According to r2SCAN, MoNbCN [R3m] (at 10 gigapascals) (remark: without LO-TO splitting) has a top optical phonon of 728 cm-1.

According to r2SCAN, AgBa4NaC2O10 [I-42m] (at 12 gigapascals) (remark: without LO-TO splitting) has a top optical phonon of 1513 cm-1.

At the PBEsol level, bronze-phase TiO2 (remark: without LO-TO splitting) shows a top optical phonon of 836 cm-1. Experimentally, TiO2 (C2/m) has a highest zone-centre phonon of 857 cm⁻¹ (nanostructure, Raman spectroscopy).

According to PBEsol, Sc3Se2S [Immm] (remark: without LO-TO splitting) has a top optical phonon of 372 cm-1.

At the rVV10 level, Mo2SSe2Te [R3m] (-1.2% (0001) biaxial strain) (remark: without LO-TO splitting) shows a top optical phonon of 406 cm-1.

At the r2SCAN level, Y2Ni2Ga [Immm] (-0.75% biaxial strain in the (001) plane) (remark: without LO-TO splitting) shows a top optical phonon of 216 cm-1.

At the MACE-MPA-0 (machine-learned potential) level, InZn3ScO6 [R3m] (remark: without LO-TO splitting) shows a top optical phonon of 609 cm-1.

At the PBEsol level, B2 AlIr (remark: without LO-TO splitting) shows a top optical phonon of 292 cm-1.

According to LDA, CsBH4 [F-43m] (remark: without LO-TO splitting) has a top optical phonon of 2336 cm-1. As measured, CsBH4 (Fm-3m) has a highest zone-centre phonon of 2287 cm⁻¹ (powder, 295 K, Raman).

According to SevenNet-0+D3(BJ) (machine-learned potential), α-KrF2 [I4/mmm] (remark: without LO-TO splitting) has a top optical phonon of 478 cm-1.

According to PET-OMat-S (machine-learned potential), AgBaSiGe2 [I4mm] (remark: without LO-TO splitting) has a top optical phonon of 274 cm-1.

According to PET-OMat-S (machine-learned potential), Nb2PbC [P63/mmc] (remark: without LO-TO splitting) has a top optical phonon of 596 cm-1.

At the HSE06 level, AlIrRuHf [F-43m] (using the TiRuIrAl cell parameters) (remark: without LO-TO splitting) shows a top optical phonon of 341 cm-1.

According to r2SCAN, FeCr3Mo2 [R-3m] (at 8 gigapascals) (remark: without LO-TO splitting) has a top optical phonon of 402 cm-1.

At the r2SCAN level, Al2InScN4 [I-4] (remark: without LO-TO splitting) shows a top optical phonon of 691 cm-1.

At the SevenNet-0 (machine-learned potential) level, ZnAg2I4 [I-4] (remark: without LO-TO splitting) shows a top optical phonon of 155 cm-1.

According to MACE-MPA-0 (machine-learned potential), EuIr2Ge2 [I4/mmm] (remark: without LO-TO splitting) has a top optical phonon of 237 cm-1.

According to r²SCAN+D3(BJ)-ATM, SnCs2BrI3 [Immm] (remark: without LO-TO splitting) has a top optical phonon of 96 cm-1.

At the PBEsol level, V4Rh4Ga2BiSb [I-4] (on the lattice of Nb4Rh4Ga2BiSb) (remark: without LO-TO splitting) shows a top optical phonon of 241 cm-1.

At the r2SCAN level, Si2CGe [Fmm2] (-2.4% uniaxial strain along [001], other dimensions held) (remark: without LO-TO splitting) shows a top optical phonon of 712 cm-1.

At the MACE-MPA-0 (machine-learned potential) level, TiWSiC3 [P3m1] (remark: without LO-TO splitting) shows a top optical phonon of 722 cm-1.

At the r2SCAN level, ZnMg2O3 [Cc] (remark: without LO-TO splitting) shows a top optical phonon of 554 cm-1.

At the HSE06+D3 level, SiSSe [C2/m] (at 2 gigapascals) (remark: without LO-TO splitting) shows a top optical phonon of 597 cm-1.

According to r2SCAN, ZnSrO2 [R-3m] (+2% (10-10) biaxial strain) (remark: without LO-TO splitting) has a top optical phonon of 745 cm-1.